First-principles data

At the r²SCAN+rVV10 level, Cs2CaSnBr6 (Fm-3m, cubic) shows a nearest neighbours (Ca–Br) of 2.83 Å, a nearest neighbours (Sn–Br) of 2.91 Å and a nearest neighbours (Cs–Br) of 4.06 Å.

According to r²SCAN, Sc3O3N (P21/m) has an energy above hull of 89 meV/atom, a cohesive energy of 6.92 eV/atom and a density of 4.07 g/cm³.

According to r²SCAN, Ti2PdCu2 (P4/nmm, tetragonal) has an interband ε2 (0.5 eV) of 56, an interband ε2 (0.75 eV) of 32, an interband ε2 (1 eV) of 34, an interband ε2 (1.25 eV) of 27, an interband ε2 (1.5 eV) of 26 and an interband ε2 (2 eV) of 22.

At the r²SCAN+rVV10 level, C6H6AsBrO3 (P21/c, monoclinic) shows a volume of 11 Å³ per atom. In the lab, it shows a volume of 11.80 Å³/atom (200 K, diffraction).

According to r²SCAN+rVV10, Cs6Br3ClF2 (C2/m, monoclinic) has a calculated least direct gap of 4.90 eV.

At the HSE06 level, Mg2RhBi (P4/mmm, tetragonal) shows a calculated band gap with spin-orbit coupling of 0.00 eV.

According to r²SCAN, CaMg3Zn8 (P3m1, trigonal) has a states at the Fermi level of 0.28 per eV per atom.

At the r²SCAN level, double perovskite Ba2MgMoO6 shows an electrons per atom (filled shells, Ba 5p) of 5.9, a band centre from the valence band top (filled shells, Ba 5p) of -10.23 eV, an electrons per atom (filled shells, Mo 4d) of 3.4, a band centre from the valence band top (filled shells, Mo 4d) of -3.92 eV, an electrons per atom (filled shells, O 2p) of 5.1 and a band centre from the valence band top (filled shells, O 2p) of -1.90 eV.